Relaxed structures from a DFT study of Be on Ge's site in GeO2 (P42/mnm)

They can include metastable forms and reference structures, such as a clean host or a free molecule. Learned potentials proposed many of the starting structures, and made any amorphous part.

A periodic cell (BeGe77O156, charge -1, atomic moments summing to 0.9 μB), relaxed in r2SCAN:
234
Lattice="0 13.235 2.8701 -13.235 0 2.8701 8.8233 4.4117 11.4803" pbc="T T T"
O -5.277 0.857 1.437
O -0.848 0.85 1.387
Ge -2.161 2.163 1.429
O -0.857 5.277 1.437
Be -13.22 0.02 2.873
O -11.9 1.336 2.87
O -7.475 1.347 2.872
O -3.069 1.347 2.873
O 1.351 1.35 2.867
O -10.162 3.073 2.87
O -5.759 3.063 2.873
O -1.347 3.069 2.874
Ge -8.826 4.409 2.87
Ge -4.403 4.403 2.869
Ge -0.003 4.41 2.87
O -7.476 5.759 2.87
O -3.063 5.759 2.873
O 1.347 5.758 2.87
O -5.759 7.476 2.87
O -1.347 7.475 2.873
Ge -4.41 8.825 2.87
Ge 0.006 8.826 2.871
O -3.074 10.161 2.87
O -1.336 11.899 2.87
O -9.671 0.859 4.305
Ge -11.05 2.185 4.282
Ge -6.618 2.206 4.308
Ge -2.198 2.197 4.302
Ge 2.207 2.206 4.295
O -12.376 3.563 4.304
O -7.96 3.557 4.307
O -3.55 3.55 4.311
O 0.86 3.556 4.305
O -9.678 5.276 4.305
O -5.269 5.269 4.307
O -0.859 5.271 4.308
Ge -11.03 6.617 4.304
Ge -6.621 6.62 4.306
Ge -2.206 6.618 4.308
Ge 2.204 6.618 4.305
O -7.971 7.971 4.307
O -3.557 7.959 4.307
O 0.855 7.957 4.308
O -9.694 9.693 4.299
O -5.276 9.678 4.305
O -0.86 9.671 4.305
Ge -6.618 11.03 4.304
Ge -2.186 11.05 4.282
O -3.564 12.376 4.304
O 0.851 12.387 4.258
O -10.174 3.061 5.728
O -5.759 3.064 5.745
O -1.346 3.064 5.741
O 3.064 3.065 5.737
Ge -8.83 4.406 5.739
Ge -4.412 4.412 5.748
Ge -0.001 4.41 5.74
O -7.478 5.757 5.741
O -3.064 5.758 5.745
O 1.347 5.757 5.741
O -10.174 7.477 5.74
O -5.758 7.477 5.741
O -1.348 7.474 5.744
O 3.062 7.474 5.741
Ge -8.842 8.842 5.74
Ge -4.407 8.829 5.739
Ge 0.001 8.824 5.74
O -11.877 10.15 5.741
O -7.477 10.174 5.741
O -3.062 10.174 5.728
O 1.347 10.165 5.743
O -10.15 11.877 5.74
O -5.758 11.887 5.741
O -1.35 11.884 5.737
Ge -8.826 13.229 5.74
Ge -4.41 13.238 5.74
Ge 0 13.234 5.66
Ge -6.617 2.207 7.182
Ge -2.206 2.206 7.175
O -7.966 3.552 7.176
O -3.554 3.554 7.185
O 0.858 3.552 7.174
O 5.266 3.55 7.175
O -9.683 5.27 7.174
O -5.271 5.271 7.185
O -0.86 5.27 7.176
O 3.551 5.269 7.173
Ge -6.621 6.621 7.176
Ge -2.207 6.617 7.181
Ge 2.205 6.616 7.175
O -7.971 7.971 7.172
O -3.552 7.966 7.176
O 0.857 7.962 7.177
O -9.694 9.694 7.18
O -5.27 9.683 7.175
O -0.862 9.678 7.176
O 3.552 9.682 7.18
Ge -6.618 11.031 7.175
Ge -2.207 11.029 7.165
Ge 2.199 11.035 7.172
Ge -11.073 11.074 7.169
O -7.957 12.38 7.178
O -3.556 12.375 7.175
O 0.855 12.379 7.155
O -5.271 14.094 7.178
O -0.854 14.089 7.154
O -5.761 3.064 8.618
O -1.348 3.066 8.61
O 3.062 3.064 8.606
Ge -8.823 4.412 8.61
Ge -4.413 4.413 8.635
Ge -0.002 4.411 8.61
Ge 4.412 4.413 8.61
O -7.476 5.758 8.61
O -3.063 5.761 8.617
O 1.345 5.759 8.609
O 5.753 5.759 8.607
O -5.759 7.477 8.61
O -1.346 7.476 8.614
O 3.062 7.474 8.61
Ge -8.832 8.831 8.607
Ge -4.412 8.823 8.61
Ge 0 8.823 8.611
Ge 4.42 8.815 8.614
O -7.474 10.173 8.611
O -3.066 10.171 8.607
O 1.347 10.17 8.611
O -10.165 11.887 8.614
O -5.757 11.888 8.611
O -1.349 11.886 8.603
O 3.064 11.888 8.611
Ge -8.824 13.233 8.611
Ge -4.411 13.236 8.61
Ge 0.001 13.234 8.585
Ge 4.411 13.234 8.611
O -7.474 14.583 8.614
O -3.064 14.581 8.611
O 1.349 14.583 8.603
O 0.859 3.553 10.043
O -0.856 5.272 10.045
O 3.545 5.267 10.043
Ge -6.611 6.611 10.049
Ge 2.206 6.616 10.046
O -7.965 7.965 10.041
O -3.55 7.969 10.045
O 0.858 7.963 10.046
O 5.282 7.953 10.041
O -5.269 9.684 10.044
O -0.86 9.681 10.045
O 3.559 9.676 10.048
Ge -6.617 11.03 10.045
Ge -2.205 11.03 10.04
Ge 2.209 11.026 10.045
O -7.963 12.378 10.047
O -3.553 12.377 10.045
O 0.859 12.376 10.036
O 5.271 12.377 10.046
O -9.678 14.096 10.046
O -5.27 14.094 10.046
O -0.858 14.092 10.036
O 3.554 14.095 10.045
Ge 2.205 15.44 10.039
O -3.558 3.558 10.066
O -5.267 5.267 10.066
Ge -2.205 6.618 10.056
Ge 6.661 6.573 10.051
Ge -0.002 4.409 11.481
Ge 4.414 4.418 11.48
O -3.062 5.763 11.484
O 1.346 5.759 11.48
O 5.738 5.77 11.48
O -5.76 7.482 11.477
O -1.35 7.473 11.492
O 3.065 7.473 11.48
O 7.465 7.497 11.48
Ge -4.413 8.822 11.48
Ge -0.005 8.817 11.482
Ge 4.43 8.805 11.481
O -7.474 10.173 11.48
O -3.064 10.173 11.476
O 1.346 10.169 11.48
O 5.762 10.17 11.48
O -5.759 11.89 11.479
O -1.348 11.888 11.476
O 3.065 11.889 11.48
Ge -4.411 13.236 11.481
Ge 0 13.234 11.473
Ge 4.418 13.241 11.482
O -7.476 14.581 11.484
O -3.066 14.583 11.48
O 1.347 14.583 11.475
O 5.762 14.585 11.493
Ge -4.413 4.412 11.562
O -0.848 5.271 12.916
Ge -2.226 6.597 12.938
Ge 2.206 6.617 12.916
O -3.552 7.976 12.915
O 0.864 7.968 12.915
O 5.282 7.953 12.921
O -5.267 9.69 12.913
O -0.855 9.687 12.913
O 3.559 9.676 12.913
Ge -6.616 11.029 12.916
Ge -2.206 11.029 12.913
Ge 2.209 11.026 12.914
Ge 6.618 11.029 12.917
O -3.553 12.376 12.913
O 0.857 12.378 12.914
O 5.266 12.371 12.915
O -5.272 14.091 12.916
O -0.862 14.096 12.909
O 3.547 14.089 12.914
O 7.964 14.083 12.916
Ge -6.618 15.44 12.926
Ge -2.215 15.45 12.919
Ge 2.206 15.44 12.913
Ge 6.638 15.461 12.939
O 5.259 16.787 12.916
O -5.26 5.263 12.963
O -3.065 10.172 14.348
O -1.349 11.888 14.348
O -3.065 14.577 14.347
O 1.347 14.584 14.348
O -1.342 16.299 14.347
O 3.063 16.3 14.348
Ge -4.417 8.821 14.35
O -5.759 11.889 14.35
Ge -4.409 13.237 14.351
Ge -0.009 13.243 14.352
O -5.763 16.297 14.354
O -3.555 12.37 15.784
Ge -2.25 15.484 15.791
O -3.561 16.798 15.833
O 0.866 16.79 15.784

A periodic cell (BeGe31O64), relaxed in HSE06 with forces of up to 0.28 eV/Å left:
96
Lattice="0 8.8233 -5.7402 8.8233 0 -5.7402 -8.8233 0 -5.7402" pbc="T T T"
O 1.021 8.264 -15.803
O 1.333 5.831 -14.403
O -1.3 7.467 -14.365
O 0.86 3.53 -12.941
O -0.835 5.265 -12.931
Ge -2.195 6.616 -12.932
Ge 2.175 6.652 -12.935
O -3.536 7.987 -12.927
O 0.839 8.001 -12.934
O 5.288 7.98 -12.91
O -1.365 3.08 -11.487
Ge 0 4.39 -11.488
Ge 4.497 4.516 -11.483
O -3.041 5.765 -11.496
O 1.343 5.755 -11.505
O -5.712 7.453 -11.503
O -1.342 7.465 -11.489
O 3.065 7.461 -11.501
O 7.496 7.518 -11.469
Ge -4.403 8.814 -11.479
Ge 0.003 8.82 -11.462
O 1.207 0.576 -10.934
O 0.806 3.464 -10.064
O -3.533 3.581 -10.056
O 5.234 3.55 -10.075
O 3.542 5.234 -10.089
O -5.222 5.267 -10.06
O -0.842 5.259 -10.051
Ge -6.509 6.595 -10.077
Ge -2.187 6.618 -10.051
Ge 2.191 6.62 -10.066
Ge 6.649 6.669 -10.061
O 0.869 7.978 -10.053
O 5.276 7.992 -10.055
O -0.995 0.843 -10.021
Ge 2.149 2.075 -9.983
Ge -2.224 2.205 -10.037
O -3.539 7.957 -10.049
O -5.712 3.098 -8.686
O 1.381 5.704 -8.657
O 3.102 7.434 -8.651
Ge -0.082 0.094 -8.613
O -3.128 1.395 -8.582
O 3.045 3.04 -8.626
O -1.381 3.079 -8.584
Ge -4.358 4.449 -8.616
Ge 0.006 4.396 -8.618
Ge 4.392 4.406 -8.623
O -3.034 5.773 -8.592
O 5.774 5.783 -8.639
O -5.717 7.446 -8.61
O -1.353 7.489 -8.625
Ge -4.376 8.819 -8.602
Ge 4.404 8.811 -8.62
O 1.296 1.39 -8.514
Ge 0.025 8.812 -8.535
Ge -6.517 2.281 -7.322
O 0.873 7.925 -7.252
O -5.313 0.827 -7.181
O 3.553 0.848 -7.183
Ge -2.225 2.211 -7.16
Ge 2.221 2.232 -7.162
Ge 6.653 2.187 -7.179
O 0.861 3.581 -7.162
O 5.277 3.557 -7.205
O -5.295 5.227 -7.171
O -0.833 5.288 -7.18
O 3.552 5.264 -7.191
Ge -2.135 6.673 -7.167
Ge 2.148 6.67 -7.212
O -0.897 0.861 -7.143
O -3.603 3.548 -7.145
O 5.732 1.381 -5.751
Ge 4.443 4.417 -5.778
O -3.029 5.799 -5.753
Ge 4.414 0.016 -5.749
Be 8.332 0.116 -5.739
O -3.075 1.352 -5.73
O 1.348 1.367 -5.746
O -5.973 2.837 -5.735
O -1.362 3.076 -5.738
O 3.08 3.07 -5.747
Ge 0.01 4.443 -5.746
O 1.365 5.801 -5.723
O -5.245 0.826 -4.275
O -0.83 0.858 -4.28
O 3.543 0.852 -4.315
Ge -2.188 2.197 -4.307
Ge 2.205 2.207 -4.349
O 0.869 3.577 -4.316
O -0.855 5.278 -4.321
O -3.051 1.358 -2.878
O 1.377 1.389 -2.874
O -1.357 3.079 -2.889
Ge -0.012 4.418 -2.893
O -0.832 0.887 -1.392

A periodic cell (BeGe31O64, charge -1, net moment 1 μB), relaxed in HSE06 with forces of up to 0.15 eV/Å left:
96
Lattice="0 8.8233 -5.7402 8.8233 0 -5.7402 -8.8233 0 -5.7402" pbc="T T T"
O 0.846 7.978 -15.827
O 1.345 5.764 -14.351
O -1.355 7.47 -14.36
O 3.06 7.478 -14.351
O 0.852 3.565 -12.914
O -0.855 5.271 -12.919
Ge -2.208 6.618 -12.92
Ge 2.197 6.626 -12.92
O -3.554 7.97 -12.919
O 0.85 7.973 -12.928
O 5.259 7.972 -12.913
Be 0.015 0.023 -11.478
O -1.36 3.074 -11.482
Ge -0.007 4.412 -11.482
O -3.059 5.766 -11.482
O 1.347 5.767 -11.481
O -5.751 7.465 -11.482
O -1.353 7.472 -11.482
O 3.056 7.477 -11.482
Ge -4.412 8.818 -11.482
O -0.846 0.847 -10.088
Ge 2.191 2.192 -10.066
Ge 6.629 6.631 -10.063
Ge -6.658 6.659 -10.05
O 5.26 7.972 -10.051
Ge -2.165 2.166 -10.05
O -3.553 3.553 -10.046
O 0.851 3.565 -10.05
O 5.268 3.556 -10.044
O -5.272 5.272 -10.046
O -0.855 5.271 -10.045
O 3.554 5.269 -10.044
Ge -2.207 6.617 -10.043
Ge 2.197 6.626 -10.043
O -3.554 7.97 -10.044
O 0.85 7.973 -10.036
Ge -0.001 0.002 -8.68
O -3.061 1.347 -8.611
O 1.353 1.354 -8.619
O -5.769 3.055 -8.604
O -1.348 3.062 -8.61
O 3.054 3.056 -8.62
Ge -4.413 4.412 -8.621
Ge -0.001 4.412 -8.612
Ge 4.41 4.412 -8.602
O -3.056 5.768 -8.606
O 1.346 5.763 -8.613
O 5.767 5.769 -8.618
O -1.355 7.471 -8.604
O 3.061 7.478 -8.613
O -5.26 0.853 -7.174
O -0.852 0.852 -7.187
O 3.553 0.855 -7.179
Ge -6.632 2.192 -7.158
Ge -2.199 2.198 -7.18
Ge 2.206 2.207 -7.181
Ge 6.657 2.167 -7.174
O -3.556 3.556 -7.179
O 0.853 3.554 -7.179
O 5.27 3.553 -7.177
O -5.269 5.269 -7.179
O -0.852 5.261 -7.173
O 3.551 5.272 -7.177
Ge -2.194 6.63 -7.16
Ge 2.165 6.659 -7.174
O 0.845 7.978 -7.136
Ge -0.001 0.001 -5.742
Ge 4.41 0.008 -5.742
O -7.48 1.345 -5.742
O -3.057 1.348 -5.741
O 1.352 1.353 -5.742
O 5.75 1.36 -5.742
O -5.757 3.068 -5.742
O -1.348 3.058 -5.742
O 3.057 3.058 -5.741
Ge -4.413 4.412 -5.742
Ge 0.007 4.412 -5.742
Ge 4.411 4.412 -5.742
O -3.068 5.757 -5.742
O 1.358 5.751 -5.742
O -1.344 7.481 -5.742
O -5.26 0.853 -4.31
O -0.852 0.852 -4.296
O 3.553 0.855 -4.304
Ge -2.198 2.198 -4.303
Ge 2.206 2.207 -4.302
O 0.854 3.555 -4.304
O -0.853 5.261 -4.311
Ge -4.412 0.001 -2.872
Ge 4.411 0.001 -2.871
O -3.061 1.347 -2.872
O 1.353 1.355 -2.864
O -1.347 3.062 -2.873
Ge 0 4.413 -2.871
Ge 0 0 -2.803
O -0.847 0.847 -1.396

A periodic cell (BeGe31O64, charge -2), relaxed in HSE06 with forces of up to 0.19 eV/Å left:
96
Lattice="0 8.8233 -5.7402 8.8233 0 -5.7402 -8.8233 0 -5.7402" pbc="T T T"
O 0.851 7.976 -15.816
O -1.359 7.466 -14.354
O 1.349 5.759 -14.347
O 3.065 7.474 -14.346
O 0.849 3.57 -12.918
O -0.856 5.271 -12.918
Ge -2.208 6.617 -12.925
Ge 2.196 6.627 -12.92
O -3.554 7.968 -12.918
O 0.85 7.973 -12.927
O 5.252 7.974 -12.918
Be 0.014 0.023 -11.477
O -1.365 3.08 -11.482
Ge -0.01 4.405 -11.482
O -3.058 5.766 -11.482
O 1.346 5.766 -11.481
O -5.745 7.461 -11.482
O -1.354 7.471 -11.482
O 3.057 7.478 -11.482
Ge -4.42 8.815 -11.482
O -0.848 0.853 -10.077
Ge -2.147 2.147 -10.05
Ge 2.179 2.181 -10.079
Ge 6.642 6.644 -10.081
O -3.551 3.551 -10.046
O 0.849 3.57 -10.046
O 5.268 3.554 -10.043
O -5.273 5.274 -10.046
O -0.856 5.271 -10.046
O 3.553 5.269 -10.043
Ge -2.208 6.617 -10.039
Ge 2.196 6.628 -10.043
Ge -6.678 6.679 -10.05
O -3.554 7.968 -10.046
O 0.849 7.973 -10.036
O 5.252 7.974 -10.046
Ge -0.001 0 -8.7
O -3.065 1.35 -8.607
O 1.358 1.359 -8.613
O -5.77 3.055 -8.599
O -1.351 3.067 -8.607
O 3.053 3.055 -8.625
Ge -4.412 4.413 -8.623
Ge -0.001 4.412 -8.612
Ge 4.411 4.413 -8.601
O -3.055 5.77 -8.599
O 1.349 5.758 -8.617
O 5.769 5.77 -8.625
O -1.359 7.466 -8.609
O 3.066 7.474 -8.617
O -5.254 0.851 -7.178
O -0.851 0.851 -7.187
O 3.553 0.857 -7.177
Ge 6.677 2.147 -7.175
Ge -2.198 2.197 -7.18
Ge 2.206 2.208 -7.184
O -3.556 3.553 -7.181
O 0.855 3.554 -7.177
O 5.272 3.55 -7.177
O -5.271 5.269 -7.181
O -0.85 5.254 -7.178
O 3.549 5.274 -7.178
Ge 2.145 6.679 -7.174
Ge -6.644 2.181 -7.145
Ge -2.181 6.644 -7.142
O 0.852 7.976 -7.148
Ge -0.001 0.001 -5.741
Ge 4.419 0.009 -5.742
O -3.059 1.347 -5.741
O -7.464 1.361 -5.741
O 1.353 1.354 -5.742
O 5.745 1.364 -5.742
O -5.749 3.076 -5.742
O -1.348 3.059 -5.742
O 3.057 3.059 -5.741
Ge -4.413 4.412 -5.742
Ge 0.008 4.42 -5.741
Ge 4.411 4.413 -5.742
O -3.079 5.745 -5.742
O 1.363 5.746 -5.742
O -1.364 7.461 -5.741
O -5.254 0.851 -4.306
O -0.851 0.851 -4.296
O 3.553 0.857 -4.306
Ge -2.197 2.197 -4.303
Ge 2.206 2.208 -4.298
O 0.855 3.554 -4.306
O -0.85 5.254 -4.305
Ge -4.413 0.001 -2.872
Ge 4.411 0.001 -2.872
O -3.066 1.35 -2.877
O 1.357 1.359 -2.869
O -1.351 3.068 -2.877
Ge -0.001 4.412 -2.872
Ge -0.001 0 -2.781
O -0.849 0.854 -1.407

A periodic cell (BeGe31O64, charge -1, net moment 1 μB), relaxed in HSE06 with forces of up to 0.18 eV/Å left:
96
Lattice="0 8.8233 -5.7402 8.8233 0 -5.7402 -8.8233 0 -5.7402" pbc="T T T"
O 0.878 7.949 -15.804
O -1.33 7.476 -14.367
O 0.85 3.567 -12.919
O -0.852 5.274 -12.922
Ge -2.204 6.615 -12.922
Ge 2.188 6.635 -12.918
O -3.549 7.967 -12.915
O 0.834 7.989 -12.929
O 5.255 7.973 -12.919
O 1.352 1.347 -11.473
O -1.36 3.076 -11.484
O 3.068 3.074 -11.483
Ge -0.008 4.407 -11.483
Ge 4.401 4.421 -11.478
O -3.053 5.759 -11.481
O 1.343 5.771 -11.485
O 5.745 5.751 -11.483
O -5.758 7.466 -11.465
O -1.354 7.47 -11.481
O 3.052 7.48 -11.486
O 7.475 7.466 -11.471
Ge 0.002 8.821 -11.462
O -0.847 0.853 -10.076
Ge -2.159 2.159 -10.051
Ge 2.181 2.194 -10.078
Ge 6.629 6.641 -10.081
O -3.545 3.545 -10.046
O 0.848 3.567 -10.045
O 5.258 3.563 -10.04
O -5.238 5.238 -10.047
O -0.854 5.268 -10.045
O 3.547 5.274 -10.041
Ge -6.542 6.541 -10.05
Ge -2.205 6.611 -10.036
Ge 2.196 6.627 -10.044
O -3.558 7.962 -10.045
O 0.853 7.97 -10.036
O 5.254 7.975 -10.045
Ge -0.074 0.072 -8.627
O -3.06 1.349 -8.603
O 1.348 1.329 -8.627
O -5.76 3.053 -8.599
O -1.35 3.061 -8.602
O 3.044 3.05 -8.623
Ge -4.389 4.391 -8.604
Ge 0.001 4.414 -8.609
Ge 4.402 4.422 -8.601
O -7.473 5.768 -8.623
O -3.052 5.761 -8.597
O 1.347 5.764 -8.611
O 5.773 5.78 -8.624
O -5.769 7.473 -8.624
O -1.359 7.468 -8.608
O 3.06 7.475 -8.611
Ge 4.409 8.822 -8.61
Ge 0 8.822 -8.544
O -5.258 0.844 -7.172
O -0.871 0.871 -7.156
O 3.55 0.852 -7.182
Ge -2.216 2.215 -7.17
Ge 2.209 2.203 -7.182
Ge 6.661 2.163 -7.177
O 0.856 3.548 -7.174
O 5.276 3.548 -7.191
O -3.556 3.553 -7.167
O -5.273 5.271 -7.187
O -0.844 5.257 -7.172
O 3.551 5.273 -7.17
Ge 2.13 6.694 -7.172
O 0.837 7.992 -7.156
Ge -6.641 2.178 -7.149
Ge -2.176 6.642 -7.145
Be 8.734 0.145 -5.859
Ge 4.435 4.388 -5.762
Ge -4.41 -0.001 -5.738
Ge 4.417 0.008 -5.743
O -3.065 1.353 -5.736
O 1.353 1.353 -5.741
O 5.749 1.36 -5.744
O -1.354 3.064 -5.736
O 3.065 3.054 -5.741
Ge 0 4.41 -5.738
O 1.357 5.759 -5.726
O -5.261 0.85 -4.305
O -0.854 0.854 -4.295
O 3.556 0.855 -4.306
Ge -2.205 2.204 -4.303
Ge 2.213 2.205 -4.297
O 0.862 3.557 -4.306
O -0.85 5.259 -4.304
Ge -4.404 0.008 -2.874
O -3.066 1.353 -2.878
O 1.356 1.359 -2.87
O -1.354 3.067 -2.878
Ge -0.008 4.403 -2.874
O -0.86 0.868 -1.428

A periodic cell (BeGe31O64, charge -1, net moment 1 μB), relaxed in HSE06 with forces of up to 0.21 eV/Å left:
96
Lattice="0 8.8233 -5.7402 8.8233 0 -5.7402 -8.8233 0 -5.7402" pbc="T T T"
O 0.841 7.971 -15.823
O -1.356 7.468 -14.357
O 3.059 7.479 -14.35
O 0.86 3.539 -12.903
O -0.848 5.263 -12.919
Ge -2.2 6.625 -12.925
Ge 2.195 6.629 -12.92
O -3.561 7.977 -12.919
O 0.852 7.978 -12.93
O 5.254 7.971 -12.918
O -1.35 3.071 -11.482
Ge -4.406 4.42 -11.483
Ge -0.012 4.415 -11.482
O -3.046 5.779 -11.482
O 1.347 5.761 -11.482
O -5.754 7.474 -11.482
O -1.351 7.473 -11.482
O 3.057 7.475 -11.482
Be 8.617 8.631 -11.478
Ge -4.41 8.813 -11.482
O -0.856 0.841 -10.085
Ge -2.153 2.15 -10.051
O 0.859 3.54 -10.061
O -3.542 3.562 -10.051
O -5.264 5.283 -10.051
Ge 6.63 6.631 -10.063
Ge -6.675 6.672 -10.051
Ge 2.249 2.251 -10.009
O 5.266 3.558 -10.042
O -0.848 5.263 -10.045
O 3.556 5.267 -10.042
Ge -2.199 6.626 -10.039
Ge 2.195 6.629 -10.044
O -3.561 7.977 -10.045
O 0.852 7.978 -10.034
O 5.254 7.971 -10.046
Ge 0.006 0.007 -8.7
Ge 4.406 -0.001 -8.608
O -3.075 1.353 -8.605
O 1.371 1.374 -8.619
O 5.748 1.353 -8.619
O -5.747 3.078 -8.632
O -1.346 3.06 -8.611
O 3.076 3.078 -8.592
Ge -4.393 4.433 -8.63
Ge -0.002 4.408 -8.607
Ge 4.431 4.432 -8.592
O 1.351 5.75 -8.62
O -7.473 5.75 -8.604
O -3.052 5.773 -8.606
O 5.771 5.773 -8.618
O -1.356 7.469 -8.607
O 3.06 7.479 -8.614
Ge 4.406 8.822 -8.616
O -5.284 0.86 -7.163
O -0.847 0.853 -7.19
O 3.551 0.858 -7.178
Ge 6.67 2.15 -7.173
Ge -2.195 2.196 -7.18
Ge 2.205 2.207 -7.168
Ge -6.573 2.25 -7.215
O -3.557 3.557 -7.182
O 0.856 3.553 -7.177
O 5.282 3.56 -7.173
O -5.268 5.268 -7.181
O -0.854 5.256 -7.178
O 3.558 5.284 -7.174
Ge -2.193 6.632 -7.16
Ge 2.147 6.673 -7.173
O 0.841 7.97 -7.141
Ge 0 0.002 -5.741
Ge 4.417 0.006 -5.742
O -7.477 1.349 -5.742
O -3.064 1.349 -5.742
O 1.351 1.353 -5.742
O 5.746 1.36 -5.742
O -5.754 3.071 -5.742
O -1.349 3.058 -5.742
O 3.059 3.06 -5.741
Ge -4.396 4.428 -5.742
Ge 0.005 4.419 -5.742
O 1.358 5.748 -5.742
O -3.073 5.752 -5.742
O -1.378 7.447 -5.741
O -5.286 0.861 -4.321
O -0.847 0.853 -4.293
O 3.552 0.858 -4.307
Ge -2.196 2.196 -4.304
Ge 2.205 2.206 -4.316
O 0.856 3.554 -4.306
O -0.854 5.255 -4.306
O 1.372 1.373 -2.865
O -1.346 3.061 -2.874
Ge -0.002 4.408 -2.876
Ge 0.006 0.007 -2.783
O -0.855 0.842 -1.399

A periodic cell (BeGe31O64), relaxed in DD-RSH-CAM with forces of up to 0.17 eV/Å left:
96
Lattice="0 8.8233 -5.7402 8.8233 0 -5.7402 -8.8233 0 -5.7402" pbc="T T T"
O 1.02 8.25 -15.752
O -1.308 7.472 -14.356
O 0.852 3.539 -12.953
O -0.836 5.263 -12.932
Ge -2.199 6.613 -12.93
Ge 2.177 6.654 -12.931
O -3.542 7.985 -12.926
O 0.837 8.002 -12.928
O 5.29 7.988 -12.911
O -1.368 3.073 -11.487
Ge 0 4.388 -11.49
Ge 4.536 4.553 -11.483
O -3.041 5.765 -11.496
O 1.348 5.755 -11.507
O -5.718 7.453 -11.501
O -1.348 7.461 -11.489
O 3.066 7.46 -11.502
O 7.49 7.525 -11.467
Ge -4.405 8.814 -11.481
Ge 0.003 8.816 -11.461
O 1.179 0.539 -10.899
O 0.796 3.47 -10.059
O -3.538 3.583 -10.054
O 5.236 3.561 -10.083
O 3.554 5.234 -10.096
O -5.218 5.263 -10.059
O -0.841 5.258 -10.053
Ge -6.504 6.589 -10.075
Ge -2.189 6.617 -10.053
Ge 2.192 6.621 -10.072
Ge 6.657 6.68 -10.052
O -3.541 7.96 -10.051
O 0.867 7.979 -10.06
O 5.276 7.999 -10.056
O -1.006 0.845 -10.005
Ge 2.133 2.051 -9.98
Ge -2.227 2.21 -10.03
O -5.715 3.096 -8.683
O 1.388 5.707 -8.663
O -7.475 5.829 -8.659
O 3.104 7.428 -8.658
Ge -0.086 0.092 -8.602
O -3.125 1.399 -8.578
O 3.039 3.03 -8.63
O -1.383 3.08 -8.58
Ge -4.356 4.449 -8.615
Ge 0.006 4.399 -8.62
Ge 4.389 4.398 -8.63
O -3.031 5.777 -8.593
O 5.78 5.788 -8.641
O -5.714 7.437 -8.606
O -1.354 7.487 -8.628
Ge -4.376 8.817 -8.604
Ge 4.406 8.81 -8.622
O 1.294 1.393 -8.507
Ge 0.025 8.807 -8.54
Ge -6.527 2.271 -7.335
O 0.889 7.92 -7.287
O -5.304 0.821 -7.192
O 3.558 0.846 -7.185
Ge -2.223 2.211 -7.159
Ge 2.219 2.234 -7.161
Ge 6.652 2.19 -7.184
O 0.858 3.587 -7.163
O 5.273 3.56 -7.207
O -5.276 5.23 -7.165
O -0.827 5.293 -7.178
O 3.56 5.256 -7.198
Ge -2.127 6.683 -7.172
Ge 2.153 6.671 -7.217
O -0.893 0.86 -7.137
O -3.598 3.562 -7.14
O 5.74 1.385 -5.751
O 3.079 3.07 -5.751
Ge 4.445 4.418 -5.78
O -3.008 5.819 -5.752
Ge 4.417 0.022 -5.75
Be 8.29 0.137 -5.726
O -3.072 1.357 -5.73
O 1.352 1.372 -5.746
O -6.036 2.776 -5.74
O -1.365 3.073 -5.737
Ge 0.016 4.447 -5.746
O 1.372 5.804 -5.726
Ge 2.209 2.21 -4.357
O -5.25 0.813 -4.272
O -0.826 0.853 -4.284
O 3.549 0.853 -4.317
Ge -2.187 2.196 -4.307
O 0.867 3.582 -4.317
O -0.845 5.283 -4.321
O -3.05 1.362 -2.881
O 1.38 1.394 -2.884
O -1.359 3.077 -2.892
Ge -0.012 4.42 -2.893
O -0.838 0.882 -1.397

A periodic cell (BeGe31O64, charge -1, net moment 1 μB), relaxed in DD-RSH-CAM with forces of up to 0.22 eV/Å left:
96
Lattice="0 8.8233 -5.7402 8.8233 0 -5.7402 -8.8233 0 -5.7402" pbc="T T T"
O 0.866 7.991 -15.796
O -1.379 7.447 -14.353
Ge -0.006 8.819 -14.428
Ge 0 4.418 -14.348
O 1.348 5.766 -14.349
O 0.85 3.568 -12.918
O -0.852 5.267 -12.916
Ge -2.204 6.621 -12.906
Ge 2.197 6.626 -12.919
O -3.558 7.973 -12.916
O 0.845 7.975 -12.925
O 5.283 7.963 -12.903
Be 0.229 0.236 -11.479
O -1.359 3.071 -11.482
Ge -0.007 4.404 -11.482
O -3.053 5.771 -11.482
O 1.354 5.768 -11.482
O -5.754 7.466 -11.482
O -1.353 7.472 -11.482
O 3.062 7.471 -11.482
Ge -4.421 8.817 -11.482
O -0.833 0.868 -10.057
Ge 2.192 2.193 -10.055
O -3.566 3.544 -10.054
O -5.281 5.259 -10.054
Ge -2.204 6.621 -10.058
O 5.283 7.963 -10.06
Ge -2.145 2.152 -10.049
O 0.85 3.567 -10.046
O 5.259 3.56 -10.044
O -0.852 5.267 -10.048
O 3.558 5.261 -10.044
Ge 2.197 6.626 -10.044
Ge 6.561 6.563 -9.999
Ge -6.674 6.68 -10.049
O -3.558 7.973 -10.048
O 0.844 7.975 -10.038
Ge -4.407 0.001 -8.608
O -3.058 1.35 -8.609
O 1.363 1.364 -8.607
O -5.774 3.051 -8.61
O -1.361 3.078 -8.601
O 3.05 3.051 -8.613
O 7.462 3.079 -8.623
Ge -4.435 4.39 -8.633
Ge 0 4.418 -8.616
Ge 4.388 4.39 -8.59
O -3.079 5.746 -8.637
O 5.744 5.746 -8.587
O 1.348 5.766 -8.614
O -1.378 7.447 -8.611
O -5.746 7.463 -8.601
O 3.077 7.463 -8.623
Ge -0.006 8.819 -8.535
O -0.85 0.846 -7.186
O 3.569 0.843 -7.178
O -5.258 0.851 -7.178
Ge -6.632 2.193 -7.169
Ge -2.199 2.198 -7.179
Ge 2.199 2.201 -7.181
Ge 6.678 2.152 -7.175
O 5.257 3.544 -7.17
O -3.564 3.56 -7.179
O 0.841 3.571 -7.178
O -5.265 5.261 -7.179
O -0.862 5.285 -7.163
O 3.542 5.259 -7.17
Ge -2.262 6.563 -7.225
Ge 2.149 6.68 -7.175
O 0.866 7.991 -7.167
Ge 0 0.002 -5.741
Ge 4.413 0.009 -5.742
O 5.77 1.34 -5.742
O -7.446 1.379 -5.741
O -3.056 1.355 -5.742
O 1.353 1.355 -5.742
O 3.04 3.041 -5.742
O -5.762 3.062 -5.742
O -1.354 3.063 -5.742
Ge -4.436 4.389 -5.742
Ge 0.008 4.414 -5.742
Ge 4.406 4.408 -5.742
O -3.064 5.76 -5.742
O 1.338 5.772 -5.742
O -1.355 7.47 -5.742
O -0.85 0.846 -4.298
O 3.569 0.843 -4.306
O -5.257 0.851 -4.306
Ge -2.199 2.198 -4.304
Ge 2.199 2.201 -4.303
O 0.841 3.571 -4.305
O -0.862 5.285 -4.32
Ge -4.407 0.001 -2.876
O -3.058 1.35 -2.874
O 1.363 1.365 -2.876
O -0.834 0.868 -1.426
